LaFeSi in P4/nmm (under uniaxial strain of -4.5% in the [001] direction, other dimensions fixed) was studied in DFT (PBEsol), where its electronic DOS in a window of about ±0.2 eV centered on the Fermi energy equals 0.843 states/eV per atom, its E$_{strained}$ − E$_{unstrained}$ equals 10.23 meV per atom and its uniaxial tensile stress (negative in compression) equals -4.258 GPa. D023 hafnium trialuminide in I4/mmm was studied in r2SCAN meta-GGA, where its mass per unit volume equals 6.401 g/cm3, its avg. NN distance r$_{NN}$ equals 2.810 Å, its a equals 3.973 Å, its unit cell dimension c equals 17.05 Å and its mean bond length between the Hf site and its 12 nearest neighbours equals 2.880 Å. In the lab, HfAl3 (I4/mmm) shows a density of 6.31 g/cm³ (X-ray) and a = 3.988, c = 17.14 Å (powder X-ray diffraction). Within DFT (PBE), SbGaN$_2$ in P3m1 is found to have an enthalpy of formation of 0.3 eV atom⁻¹. CaMnSi in P4/nmm was studied in revPBE, where its electronic DOS in a window of about ±0.2 eV centered on the Fermi energy equals 0.684 states/eV per atom, its degree of spin polarisation around E$_F$ equals -34.03 % and its largest atomic spin magnetic moment equals 2.480 Bohr magnetons. Experimentally, it has an ordered moment of 3.27 μB (powder, for Mn, neutron diffraction). Within PBE+D3(BJ)-ATM, rutile (titanium dioxide) (-1.6% [001] uniaxial strain) is found to have a static relative permittivity of 612. Experimentally, unstrained TiO2 (rutile, P42/mnm) has a static permittivity of 173 (single crystal, along the principal crystal axis). Within DFT (PBE), Lu$_4$Fe$_{13}$C$_4$ in Cmmm is found to have an a of 11.79 Å, a cell length b of 11.98 Å and a unit cell dimension c of 3.863 Å. Within r2SCAN meta-GGA, ordered Zr$_{0.25}$Ti$_{0.75}$O$_2$ in P-4m2 ((110) plane strained biaxially by -3.6%) (remark: doubtful) is found to have a hole effective mass (harmonic mean over directions) of 1.807 m_e. Within DFT (PBE), ordered PtGe$_{0.5}$Si$_{0.5}$ in P2$_1$ (in the Ni$_2$GeSi lattice) is found to have an avg. NN distance r$_{NN}$ of 2.376 Å and an avg. 1NN shell distance (Pt site) of 2.615 Å. Within PBE+D3, strontium oxide in P6$_3$/mmc (input structure in space group P63/mmc) is found to have a theoretical bandgap of 2.6 eV. As measured, SrO (Fm-3m) has a band gap of 5.8 eV. Within PET-OMat-S (machine-learned potential), HgMg$_3$S$_3$Se in P3m1 is found to have a bulk modulus K of 51 GPa. thulium in P6$_3$/mmc was studied in r2SCAN meta-GGA (remark: without LO-TO splitting), where its highest-frequency Γ mode without LO–TO splitting equals 85 cm⁻¹. KNaHI in P4mm was studied in WC (remark: doubtful), where its hole effective mass (harmonic mean over directions) equals 2.027 m_e. Within PW91, yttrium platinum bismuthide in F-43m is found to have a V/N of 26 Å3/atom. Within DFT (PBE), Ge3Si in P3m1 (remark: without LO-TO splitting) is found to have a highest-frequency Γ mode without LO–TO splitting of 382 cm⁻¹. K$_2$NaCl$_3$ in I4/mmm ((001)-plane biaxial strain: -3%, cell clamped out of plane) was studied in PET-MAD-S 1.6 (machine-learned potential), where its E$_{strained}$ − E$_{unstrained}$ equals 10.07 meV per atom and its average in-plane stress (σ$_{xx}$ + σ$_{yy}$)/2 (tensile > 0) equals -2.094 GPa. Within DFT (PBEsol), L10 iron palladium (at 2.5 GPa) is found to have an a of 2.652 Å, a unit cell dimension c of 3.696 Å, a mass per unit volume of 10.37 g/cm3, an avg. NN distance r$_{NN}$ of 2.633 Å, a shortest Pd nearest-neighbour distance of 2.633 Å and a longest center-to-vertex distance in the Pd coordination polyhedron of 2.652 Å. In experiments on FePd (L1_0, P4/mmm) at ambient pressure, a = 2.73, c = 3.73 Å (small primitive tetragonal cell). Within DFT (PBEsol), B4 zinc oxide (+0.75% [11-20] uniaxial strain) is found to have a V/N of 12 Å3/atom. Experiment gives unstrained ZnO (P63mc) a volume of 11.90 Å³/atom (293 K, diffraction). Within r2SCAN meta-GGA, ferroelectric lithium niobate (remark: doubtful) is found to have an electron band mass of 1.12 m_e. Within DFT (PBE), GeSi3O8 in P2/m (on the lattice of ZrSi3O8) is found to have a shear modulus (VRH average) of 134.9 GPa, an E$_{VRH}$ of 311.1 GPa, an isotropic Poisson ratio (VRH) of 0.153, a longitudinal wave velocity of the polycrystalline aggregate of 8.782 km/s and a transverse elastic wave velocity in the polycrystal of 5.621 km/s. Within DFT (PBE), OsFeSb$_3$As in Pm (-3% [010] uniaxial strain) (remark: doubtful) is found to have an electronic DOS in a window of about ±0.2 eV centered on the Fermi energy of 0.195 states/eV per atom. Within DFT (PBE), calcite-type nickel carbonate (AFM, alternating (0001) planes) is found to have a V/N of 9 Å3/atom. Experimentally, NiCO3 (R-3c) has a volume of 9.05 Å³/atom (diffraction). Within HSEsol, Y$_2$HfTiO$_7$ in Cm is found to have a theoretical bandgap of 4.3 eV. ScGe$_2$SbTe$_5$ in P3m1 ((0001) plane strained biaxially by -3%) was studied in rev-vdW-DF2, where its theoretical bandgap equals 0.2 eV. Sr$_2$HfMnO$_6$ in P4/mmm was studied in PET-OMat-S (machine-learned potential) (remark: not the ground state), where its bulk modulus K equals 143 GPa.